Calculated properties

PBEsol predicts that L12 Ni₃Ge has a Poisson's ratio ν_H in the Hill approximation of 0.305, an isotropic aggregate V_P of 6.127 km/s, a polycrystalline transverse sound velocity of 3.245 km/s and a θ_D^el of 485.8 K.

Measurements on unstrained GaP (F-43m) find a Poisson's ratio of 0.244 (isotropic average of measured elastic constants), a longitudinal speed of sound of 6.32 km/s (298 K) and a transverse speed of sound of 3.75 km/s. Measurements on unstrained GaP (zincblende, F-43m) find a Debye temperature of 445 K. LDA gives GaP [F-43m] (on the lattice of GaAs) a Poisson's ratio ν_H in the Hill approximation of 0.131, an isotropic aggregate V_P of 5.522 km/s, a polycrystalline transverse sound velocity of 3.598 km/s and a θ_D^el of 417.8 K.

Experiment gives BN (F-43m) a Poisson's ratio of 0.121 (cubic, 298 K, isotropic aggregate average from single-crystal elastic constants), a Knoop hardness of 5000 kgf/mm² (cubic, approximate), a longitudinal speed of sound of 16000 m/s, or 16 km/s (zinc blende, orientational average, inelastic X-ray scattering), a transverse speed of sound of 11200 m/s (zinc blende, orientational average, inelastic X-ray scattering) and a Debye temperature of 1700 K (zincblende). r2SCAN gives BN [F-43m] a Poisson's ratio ν_H in the Hill approximation of 0.117, an estimated Vickers hardness (empirical correlation) of 61.03 GPa, an isotropic aggregate V_P of 16.29 km/s, a polycrystalline transverse sound velocity of 10.73 km/s and a θ_D^el of 1939 K.

Experimentally, unstrained GaN (P63mc) has a Poisson's ratio of 0.255 (isotropic average of measured elastic constants), a longitudinal speed of sound of 7.799 km/s (single crystal, average of measured single-crystal elastic constants) and a transverse speed of sound of 4.44 km/s (from the single-crystal elastic constants). Experimentally, unstrained GaN (wurtzite, P63mc) has a Debye temperature of 600 K. r2SCAN predicts that GaN [Fm3̄m] (on the lattice of AlN) has a Poisson's ratio ν_H in the Hill approximation of 0.257, an isotropic aggregate V_P of 9.579 km/s, a polycrystalline transverse sound velocity of 5.476 km/s and a θ_D^el of 898.2 K.

As measured, SrTiO3 (Pm-3m) has a Debye temperature of 433 K (oxygen-deficient, n-type). As measured, SrTiO3 (perovskite, Pm-3m) has a longitudinal speed of sound of 8.03 km/s (isotropic aggregate value). As measured, unstrained SrTiO3 (Pm-3m) has a Poisson's ratio of 0.232 (bulk). As measured, unstrained SrTiO3 (perovskite, Pm-3m) has a transverse speed of sound of 4.778 km/s (298 K, Hill average of single-crystal elastic constants, ultrasonic pulse). PBEsol gives SrTiO₃ [Pm3̄m] (on the lattice of SrFeO3) a Poisson's ratio ν_H in the Hill approximation of 0.263, an isotropic aggregate V_P of 8.997 km/s, a polycrystalline transverse sound velocity of 5.102 km/s and a θ_D^el of 761.0 K.

In the lab, CaSnO3 (orthorhombic, Pnma) shows a longitudinal speed of sound of 6.97 km/s (polycrystal) and a transverse speed of sound of 4.02 km/s (polycrystal). optB88-vdW predicts that cubic perovskite CaSnO3 [Pm-3m] has a Poisson's ratio ν_H in the Hill approximation of 0.246, an isotropic aggregate V_P of 7.054 km/s, a polycrystalline transverse sound velocity of 4.094 km/s and a θ_D^el of 568.3 K.

r2SCAN gives ordered Ge₀.₅Si₀.₅O₂ [F4̄3m] a Poisson's ratio ν_H in the Hill approximation of 0.366, an isotropic aggregate V_P of 9.139 km/s, a polycrystalline transverse sound velocity of 4.205 km/s and a θ_D^el of 528.7 K.

r2SCAN gives PbSiO₃ [Pm3̄m] (on the lattice of PbGeO3) a Poisson's ratio ν_H in the Hill approximation of 0.235.

When Si (Fd-3m) is measured, the Poisson's ratio is 0.28 (diamond cubic, 300 K, (100) orientation), the microindentation hardness is 1150 kgf/mm², the longitudinal speed of sound is 9 km/s (cubic), the transverse speed of sound is 5.39 km/s (single crystal) and the Debye temperature is 630 K. r2SCAN predicts that Si has a Poisson's ratio ν_H in the Hill approximation of 0.210, an estimated Vickers hardness (empirical correlation) of 10.48 GPa, an isotropic aggregate V_P of 9.035 km/s, a polycrystalline transverse sound velocity of 5.472 km/s and a θ_D^el of 662.0 K.

PBE predicts that zinc-blende Si₀.₅Sn₀.₅ has a Poisson's ratio ν_H in the Hill approximation of 0.225, an estimated Vickers hardness (empirical correlation) of 5.626 GPa, an isotropic aggregate V_P of 4.907 km/s, a polycrystalline transverse sound velocity of 2.921 km/s and a θ_D^el of 317.4 K.

r2SCAN gives vacancy-ordered double perovskite Cs₂WCl₆ [Fm3̄m] a Poisson's ratio ν_H in the Hill approximation of 0.285, an isotropic aggregate V_P of 2.275 km/s, a polycrystalline transverse sound velocity of 1.248 km/s and a θ_D^el of 132.7 K.

PBEsol predicts that SnSiO4 [F-43m] has a Poisson's ratio ν_H in the Hill approximation of 0.403, an isotropic aggregate V_P of 7.323 km/s, a polycrystalline transverse sound velocity of 2.952 km/s and a θ_D^el of 353.0 K.

As measured, LaIn3 (Pm-3m) has a Debye temperature of 170 K (AuCu3 type, calorimetric, specific heat). PBEsol predicts that LaIn₃ [Pm3̄m] has a Poisson's ratio ν_H in the Hill approximation of 0.264, an isotropic aggregate V_P of 3.676 km/s, a polycrystalline transverse sound velocity of 2.081 km/s and a θ_D^el of 233.0 K.

PBEsol gives Sr₂ZrSnO₆ [Fm3̄m] a Poisson's ratio ν_H in the Hill approximation of 0.262, an isotropic aggregate V_P of 6.999 km/s, a polycrystalline transverse sound velocity of 3.975 km/s and a θ_D^el of 549.2 K.

In experiments on AlSb (F-43m), the Poisson's ratio is 0.268 (isotropic average of measured elastic constants), the microindentation hardness is 400 kgf/mm² (sphalerite, 50 g load), the longitudinal speed of sound is 4.91 km/s, the transverse speed of sound is 2.84 km/s and the Debye temperature is 292 K. PBEsol predicts that AlSb [F-43m] has a Poisson's ratio ν_H in the Hill approximation of 0.273, an estimated Vickers hardness (empirical correlation) of 4.391 GPa, an isotropic aggregate V_P of 4.683 km/s, a polycrystalline transverse sound velocity of 2.618 km/s and a θ_D^el of 282.1 K.

As measured, Sb (R-3m) at ambient pressure has a Poisson's ratio of 0.251. r2SCAN predicts that Sb [Pm-3m] (at 1 GPa) has a Poisson's ratio ν_H in the Hill approximation of 0.320.